Calculated properties

formula	space group	system	functional	remark	result	experimental value
Ti5WGa2	I4/mmm	-	DFT-PBEsol	-	lowest zone-center optical phonon frequency (negative if imaginary) 106.9 cm⁻¹; ρ_ab (phonon-limited, 300 K) 58.07 μΩ cm; phonon contribution to the c-axis resistivity at 300 K 117.6 μΩ cm; electron-phonon interaction constant lambda 0.715; electron mean free path at 300 K 1.706 nm	-
cobalt phosphoselenide	P213	-	DFT-HSE06	-	formation enthalpy -0.47 eV atom⁻¹	-
ZrNbRu	I4mm	-	DFT-PBEsol	-	C13 133.5 GPa; C33 264.1 GPa; C44 88.69 GPa; ν (Hill average) 0.307; longitudinal wave velocity of the polycrystalline aggregate 5.755 km/s; polycrystalline shear wave velocity 3.037 km/s	-
HfNb3O6	R-3	-	DFT-HSE06	-	theoretical energy gap 2.03 eV	-
TaZr3Mo3Al	R3	-	HISS	-	theoretical energy gap 0.00 eV	-
SnGe4	C2/m	-	DFT-PBEsol	-	theoretical energy gap 0.00 eV	-
Zr4Nb3VW4	P2/m	-	DFT-r2SCAN	-	average distance from Nb to its 6 nearest neighbors 2.735 Å; average distance from V to its 6 nearest neighbors 2.681 Å	-
VSeCl	C2/m	-	rVV10	-	magnetic moment per atom 0.14 Bohr magnetons per atom	-
La2PdGe	Amm2	-	r2SCAN+SOC	-	formation enthalpy -0.91 eV atom⁻¹	-
Al2Te2BrI	Cm	-	rVV10	without LO-TO splitting	top zone-centre optical mode 405 cm⁻¹	-
CsZn4BiAs2	P4/mmm	+2% uniaxial strain along [001]	DFT (LDA)	-	theoretical energy gap 0.00 eV	-
α-magnesium antimonide	-	+1.5% uniaxial strain along [0001]	PET-OMat-S (machine-learned potential)	-	atomic volume 26.8 Å3/atom	unstrained Mg3Sb2 (P-3m1): volume 26.18 Å³/atom (diffraction)